## ZnC8 (P-3m1)
r2SCAN+rVV10 results
volume per atom: 9.8 Å³ per atom

## CuAlSi2As4 (I-4, No. 82)
DFT-HSE06 results
volume per atom: 21.1 Å³ per atom

## MgAuAl2 (Cmcm, No. 63)
DFT-PBEsol results
volume per atom: 17.9 Å³ per atom

## BaZnO2 (P3121)
DFT-PBE results
volume per atom: 17.3 Å³ per atom
measured: volume = 16.84 Å³/atom (diffraction)

## Rh3H5 (I-4m2, No. 119)
DFT-r2SCAN results
volume per atom: 7.3 Å³ per atom

## Hg3W7As2S12 (P-6, No. 174)
DFT-HSE06 results
volume per atom: 28.1 Å³ per atom

## Eu2SnCl6 (Immm, No. 71)
r2SCAN+rVV10 results
volume per atom: 27.1 Å³ per atom

## KBaAs (F-43m, No. 216)
r2SCAN+rVV10 results
volume per atom: 38.9 Å³ per atom

## Rb2CuGaF6 (Fm-3m, No. 225)
DFT-HSE06 results
volume per atom: 14.9 Å³ per atom

## TlIrBr6 (R-3m, No. 166)
rev-vdW-DF2 results
volume per atom: 35.3 Å³ per atom

## PbBiO2I (I4mm)
DFT-r2SCAN results
volume per atom: 22.7 Å³ per atom

## HgV2TeO8 (P-4, No. 81)
DFT-r2SCAN results
volume per atom: 18.4 Å³ per atom

## LuTe5 (P4/nmm)
r2SCAN+rVV10 results
volume per atom: 30.6 Å³ per atom

## LiSiAsSe (P3m1, No. 156)
DFT-r2SCAN results
volume per atom: 21.9 Å³ per atom

## KBr3 (R-3m, No. 166)
r2SCAN+rVV10 results
volume per atom: 31.7 Å³ per atom

## K3PtH6 (Fm-3m, No. 225)
DFT-r2SCAN results
volume per atom: 15.7 Å³ per atom

## Li2Th(CN2)3 (P6_322, No. 182)
DFT-r2SCAN results
volume per atom: 12.9 Å³ per atom

## Ga2O3 (Pmn21)
DFT-r2SCAN results
volume per atom: 11.0 Å³ per atom
measured: Ga2O3 (C2/m): volume = 10.44 Å³/atom (273 K, diffraction)

## SrZrN2 (P6_3mc, No. 186), spin polarization neglected
r2SCAN+rVV10 results
volume per atom: 14.6 Å³ per atom

## tetragonal NaBH4 (P4_2/nmc, No. 137)
DFT-r2SCAN results
volume per atom: 8.9 Å³ per atom

## Ba2Sn2Te3 (P-3m1, No. 164)
vdW-DF3-opt2 results
volume per atom: 42.8 Å³ per atom

## HgIr2S4 (Fd-3m, No. 227)
DFT-r2SCAN results
volume per atom: 19.2 Å³ per atom

## KLaSiS4 (P2_1, No. 4)
r2SCAN+rVV10 results
volume per atom: 25.4 Å³ per atom

## SrTaF7 (P2_1/m, No. 11)
DFT-r2SCAN results
volume per atom: 13.1 Å³ per atom

## CdI2-type MgI2 (P-3m1)
r2SCAN+rVV10 results
volume per atom: 34.3 Å³ per atom
measured: volume = 34.18 Å³/atom (150 K, diffraction)

## SnNbSe2 (P-6m2, No. 187)
r2SCAN+rVV10 results
volume per atom: 23.4 Å³ per atom

## CuHgSeCl (Pbam, No. 55)
DFT-r2SCAN results
volume per atom: 24.1 Å³ per atom
measured: volume = 23.54 Å³/atom (diffraction)

## SrLa3Te2 (I4mm, No. 107)
DFT-PBE results
volume per atom: 33.2 Å³ per atom

## Pb2MgTeO6 (Fm-3m)
DFT-r2SCAN results
volume per atom: 12.7 Å³ per atom
measured: volume = 12.72 Å³/atom (diffraction)

## CsGaH4 (F-43m, No. 216)
DFT-r2SCAN results
volume per atom: 20.5 Å³ per atom

## CuSeS (P213)
DFT-PBEsol results
volume per atom: 16.9 Å³ per atom

## GaTeI (Pnma)
r2SCAN+D4 results
volume per atom: 35.4 Å³ per atom